formula; space group; system; theory; remark; top optical phonon [cm⁻¹]; observed
rock-salt CsF; -; under 1 GPa; GGA-PBEsol; without LO-TO splitting; 132; CsF (Fm-3m): highest zone-centre phonon = 127 cm⁻¹ (film, far-infrared transmission)
AgCs2SbCl6 double perovskite; -; under 4 GPa; GGA-PBEsol; without LO-TO splitting; 318; AgCs2SbCl6 (Fm-3m) at ambient pressure: highest zone-centre phonon = 288 cm⁻¹ (powder, Raman)
pyrite-type RuS2; Pa-3; -; PET-OMAD-S (machine-learned potential); without LO-TO splitting; 421; -
CsCl-type InRh; Pm-3m, No. 221; -; PET-OMAD-S (machine-learned potential); without LO-TO splitting; 176; -
rock-salt LiF; -; -; GGA-PBEsol; without LO-TO splitting; 315; highest zone-centre phonon = 305.2 cm⁻¹
NiB; Pnma, No. 62; -; GGA-PBEsol; without LO-TO splitting; 790; -
Li3AuO; Pm-3m; -; GGA-PBEsol; without LO-TO splitting; 515; -
WHfC; P3m1, No. 156; -; GGA-PBEsol; without LO-TO splitting; 654; -
Al2MgGeN4; I-4, No. 82; -; GGA-PBEsol; without LO-TO splitting; 709; -
L12 LaTl3; Pm-3m; -; PET-OMAD-S (machine-learned potential); without LO-TO splitting; 108; -
AuCu3-type YIn3; Pm-3m; -; GGA-PBEsol; without LO-TO splitting; 166; -
α-Mg; -; (0001)-plane biaxial strain: +1%; PBE+D3; without LO-TO splitting; 260; unstrained Mg (hcp, P63/mmc): highest zone-centre phonon = 7.23 THz, or 241 cm⁻¹ (290 K, Γ3+ mode, from force-constant fit to measured phonon data)